Computed values

Q: What does optB88-vdW give for GePtS2Se2 (No. 156) (-1.5% equibiaxial strain in (0001)) (remark: doubtful: the average over energy may be far from the value at the Fermi level itself, and can even change the other way)?
A: The average DOS within approximately ±0.4 eV of the Fermi level is 0.173 states/eV per atom.

Task: estimate the DFT-LDA result for ScSbSe2Te (No. 160).
Answer: bulk modulus 39 GPa

Q: What does r2SCAN meta-GGA give for bcc hafnium (at p = 2 GPa)?
A: The average volume per atom is 21.6 Å³/atom.
Experimentally, Hf (P63/mmc) at ambient pressure has a volume of 22.38 Å³/atom (diffraction).

Q: What does DFT (PBE) give for Ni9Ga3C (No. 123) (+1.5% equibiaxial strain in (001))?
A: The out-of-plane strain normal to (001) is -2.006 %.

Q: What does DFT (PBEsol) give for a sheet of WNbS2Te2?
A: The heat of formation is -0.57 eV per atom.

Task: estimate the DFT (PBEsol) result for Ba2InTaO6 (Fm-3m) (remark: doubtful).
Answer: electron effective mass m* 2.41 m_0

Task: estimate the DFT (PBEsol) result for BAlAsSb (Pmm2).
Answer: bulk modulus 78 GPa

Task: estimate the PET-OMat-S (machine-learned potential) result for perovskite barium zirconium sulfide (No. 62) (-4.5% (010) biaxial strain, out-of-plane dimension fixed).
Answer: ΔE vs. the undeformed cell 54.52 meV/atom and half-trace of the in-plane stress tensor (compression negative) -8.297 GPa

Q: What does GLLB-SC give for Al4P3As (Cm) (-3.6% uniaxial strain along [010])?
A: The computed lowest direct band-gap energy E_dir is 2.354 eV.

Q: What does r2SCAN meta-GGA give for ordered Ga0.5Al0.5N (No. 8) (remark: doubtful: it includes the strain energy of another functional's geometry)?
A: The heat of formation is -1.11 eV per atom.

Q: What does DFT (PBE) give for CoMn (No. 166) (at the lattice parameters of CoAl)?
A: The net spin moment is 1.91 μ_B/atom.

Q: What does DFT (PBE) give for KScSn2O6 (No. 123)?
A: The hole conductivity effective mass (directional harmonic mean) is 1.512 m_0.